Computed values

* h-zirconium ruthenium phosphide [P-62m, No. 189]: PET-OMat-S (machine-learned potential) formation energy per atom -1.12 eV atom⁻¹
* Zn2Pd2Y3Li [R-3m, No. 166]: SevenNet-0 (machine-learned potential) formation energy per atom -0.42 eV atom⁻¹
* Mg2Pt [Fm-3m, No. 225]: PBE formation energy per atom -0.61 eV atom⁻¹; vs experimental value: Mg2Pt (I4/mcm): formation enthalpy -195.6 kJ/mol (powder, 298 K, solution calorimetry in tin)
* RhRu2 [Immm, No. 71]: SevenNet-l3i5 (machine-learned potential) formation energy per atom 0.06 eV atom⁻¹
* ordered Ga0.75Al0.25Sb0.25As0.75 [Pm, No. 6]: MS2 (remark: doubtful: it includes the strain energy of another functional's geometry) formation energy per atom -0.33 eV atom⁻¹
* Hf2LaKO6 [P4/mmm, No. 123]: r²SCAN formation energy per atom -3.65 eV atom⁻¹
* SrCaMg4Bi4 [P2/m]: SevenNet-l3i5 (machine-learned potential) formation energy per atom -0.54 eV atom⁻¹
* AlAgCo2 [P-6m2, No. 187]: MS2 (remark: doubtful: it includes the strain energy of another functional's geometry) formation energy per atom 0.00 eV atom⁻¹
* Cu3PS4 [Pmn21]: PET-OMat-S (machine-learned potential) formation energy per atom -0.28 eV atom⁻¹
* GaScO3 [R32, No. 155]: r2SCAN+rVV10 (remark: doubtful: it includes the strain energy of another functional's geometry) formation energy per atom -3.00 eV atom⁻¹
* AlBiSc2O6 [Cm, No. 8]: MACE-MPA-0 (machine-learned potential) formation energy per atom -2.82 eV atom⁻¹
* NbOTe [Cmmm, No. 65]: LDA (remark: doubtful: it includes the strain energy of another functional's geometry) formation energy per atom -1.44 eV atom⁻¹
* Ni3As4O6F6 [I-43m, No. 217]: PBE+U formation energy per atom -1.94 eV atom⁻¹
* copper peroxide [Cmcm, No. 63]: MACE-MPA-0 (machine-learned potential) (remark: doubtful: it includes the strain energy of another functional's geometry) formation energy per atom -0.20 eV atom⁻¹
* AuBiNF [P3m1]: PBE+D3(BJ) formation energy per atom 0.13 eV atom⁻¹
* TaMn4Al8 [I4/mmm]: MACE-MPA-0 (machine-learned potential) formation energy per atom -0.26 eV atom⁻¹
* ordered In0.5Ga0.5P0.5As0.5 [Cm, No. 8]: PBEsol formation energy per atom -0.26 eV atom⁻¹
* ordered Hf0.5Zr0.5O2 [Cmmm, No. 65]: LAK (remark: doubtful: it includes the strain energy of another functional's geometry) formation energy per atom -3.85 eV atom⁻¹
* MoW2VSe8 [P-6m2, No. 187]: PBE (remark: doubtful: it includes the strain energy of another functional's geometry) formation energy per atom -0.60 eV atom⁻¹
* rhombohedral bismuth selenide [R-3m, No. 166]: vdW-DF-C09 formation energy per atom -0.42 eV atom⁻¹; vs experimental value: formation enthalpy -145.5 kJ/mol (298.15 K, selected average of experimental determinations)
* Ru5Nb3WTi [Pm, No. 6]: PBEsol (remark: doubtful: it includes the strain energy of another functional's geometry) formation energy per atom -0.22 eV atom⁻¹
* SnBi2FeO6 [Cm, No. 8]: PBE (remark: not the ground state) formation energy per atom -1.17 eV atom⁻¹
* Pd2CoRuSi8 [P2/m, No. 10]: PBE formation energy per atom -0.31 eV atom⁻¹
* ordered PtGe0.25Si0.75 [Pm, No. 6]: LDA formation energy per atom -0.64 eV atom⁻¹